DFT results

Formula & Space group & Case & Method & Volume [Å³/atom] & measured \\
\hline
B2 SiOs & - & - & GGA-PBEsol & 13 & SiOs (P213): volume = 13.22 Å³/atom (diffraction) \\
InCsSe2 & I4/mcm, No. 140 & - & PET-OMAD-S (machine-learned potential) & 32 & - \\
TiSiC2 & P-4m2, No. 115 & biaxial ε∥ = -1.6%, (110) plane & PET-MAD-S 1.6 (machine-learned potential) & 12 & - \\
B1 indium(III) nitride & - & - & PET-MAD-S 1.6 (machine-learned potential) & 13 & InN (P63mc): volume = 15.39 Å³/atom (diffraction) \\
AlCo2Mo & P4/mmm, No. 123 & - & DFT-LDA & 12 & - \\
CdPdMgLi & F-43m, No. 216 & - & PET-OMAD-S (machine-learned potential) & 16 & - \\
diamond-cubic germanium & - & under an applied pressure of 1 GPa & GGA-PBEsol & 22 & Ge (Fd-3m) at ambient pressure: volume = 22.63 Å³/atom (diffraction) \\
zinc-blende InP & F-43m & -1.5% biaxial strain in the (111) plane & GFN1-xTB (tight binding) & 26 & unstrained InP (F-43m): volume = 25.27 Å³/atom (diffraction) \\
rocksalt strontia & - & - & GGA-PBE & 18 & volume = 17.01 Å³/atom (diffraction) \\
AlGa2P3 & P3m1, No. 156 & - & r²SCAN & 21 & - \\
zirconium & Fm-3m, No. 225 & - & EAM (force field) & 23 & Zr (Im-3m): volume = 23.72 Å³/atom (diffraction) \\
hcp yttrium & - & - & GGA-PBEsol & 31 & volume = 33.18 Å³/atom (diffraction) \\
hexagonal hafnium diboride & - & - & DFT-LDA & 10 & volume = 9.90 Å³/atom (diffraction) \\
D022 TiAl3 & I4/mmm & - & PBE+SOC & 16 & - \\
Pt2Ga3 & P-3m1 & +0.75% biaxial strain in the (0001) plane & r²SCAN & 16 & unstrained Pt2Ga3 (P-3m1): volume = 15.95 Å³/atom (diffraction) \\
AgAlTe2 & I-42d & - & GGA-PBEsol & 30 & volume = 29.31 Å³/atom (diffraction) \\
MgLi & P4/mmm, No. 123 & 1/1 superlattice & PW91 & 20 & - \\
sodium zinc antimonide & P4/nmm, No. 129 & - & GGA-PBEsol & 24 & volume = 24.61 Å³/atom (diffraction) \\
NbVC2 & P-6m2, No. 187 & - & AM05 & 12 & - \\
rocksalt strontium telluride & - & - & DFT-LDA & 35 & - \\
ilmenite cadmium titanium oxide & - & - & GGA-PBE & 12 & volume = 11.85 Å³/atom (diffraction) \\
ordered Si0.875Ge0.125 & P-43m, No. 215 & - & GGA-PBEsol & 20 & - \\
ZB indium(III) arsenide & - & under an applied pressure of 3 GPa & DFT-LDA & 26 & InAs (F-43m) at ambient pressure: volume = 27.79 Å³/atom (diffraction) \\
AlScYN3 & P3m1, No. 156 & - & GGA-PBEsol & 11 & - \\
zinc-blende ZnS & F-43m & - & TPSS & 20 & volume = 19.78 Å³/atom (diffraction) \\
1T-palladium ditelluride & - & under an applied pressure of 2 GPa & revPBE & 25 & PdTe2 (P-3m1) at ambient pressure: volume = 23.90 Å³/atom (113 K, diffraction) \\
NaCl-type hafnium monocarbide & - & - & GGA-PBEsol & 12 & - \\
rocksalt boron phosphide & - & - & GFN1-xTB (tight binding) & 11 & BP (F-43m): volume = 11.77 Å³/atom (diffraction) \\
Hg2S & Pn-3m & - & GGA-PBE & 39 & - \\
ordered InP0.5As0.5 & P-4m2, No. 115 & - & GGA-PBE & 28 & - \\
platinum & Fm-3m, No. 225 & - & AM05 & 15 & volume = 15.08 Å³/atom (diffraction) \\
rocksalt scandium monosulfide & - & - & AM05 & 17 & volume = 17.23 Å³/atom (diffraction) \\